Computed values

Task: estimate the r2SCAN result for triclinic Li2HPS4 in #1 (-1% [100] uniaxial strain).
Answer: volume 18.8 Å³/atom

Task: estimate the r2SCAN result for orthorhombic Y4Al5Zn in #38 (+1% [100] uniaxial strain).
Answer: volume 22.4 Å³/atom

Q: What does PBEsol give for monoclinic BaSn2O5 in #12?
A: The volume is 14.8 Å³/atom.

Q: What does EAM (force field) give for B2 TiAu (at 5 GPa)?
A: The volume is 17.4 Å³/atom.
In experiments on TiAu (Pm-3m) at ambient pressure, the volume is 17.23 Å³/atom (diffraction).

Q: What does HSE06 give for RbNaZnO2 in C2/c?
A: The volume is 15.9 Å³/atom.

Q: What does HSE06 give for HfGe3O8 in P-1 (P-1 order with 41% unlike pairs)?
A: The volume is 9.8 Å³/atom.

Task: estimate the MACE-MPA-0 (machine-learned potential) result for PbPdPt2O6 in Cmmm.
Answer: volume 12.9 Å³/atom

Task: estimate the vdW-DF-cx result for Pd2Ag in I4/mmm.
Answer: volume 15.4 Å³/atom

Q: What does HSE06 give for tetragonal LaY4 in #87?
A: The volume is 34.6 Å³/atom.

Q: What does LDA give for tetragonal TaIr3Ga2 in #123 (at 5 GPa)?
A: The volume is 13.8 Å³/atom.

Q: What does PBEsol give for tetragonal Y2CrPt3Si4 in #115?
A: The volume is 16.7 Å³/atom.

Q: What does PBEsol give for tetragonal Ti2Nb2WRu3 in #99 (P4mm ordering, 17% unlike pairs)?
A: The volume is 15.1 Å³/atom.

Q: What does rMS-RPBEl give for rhombohedral Cr2InC in #160?
A: The volume is 12.4 Å³/atom.

Q: What does r2SCAN give for chalcopyrite silver indium ditelluride?
A: The volume is 34.1 Å³/atom.
Experimentally, AgInTe2 (I-42d) has a volume of 33.02 Å³/atom (diffraction).

Q: What does rVV10 give for orthorhombic carbon bisulfide (CS2) in #64 (at 1 GPa)?
A: The volume is 22.8 Å³/atom.

Q: What does r2SCAN+rVV10 give for trigonal HfWSe4 in #164?
A: The volume is 22.7 Å³/atom.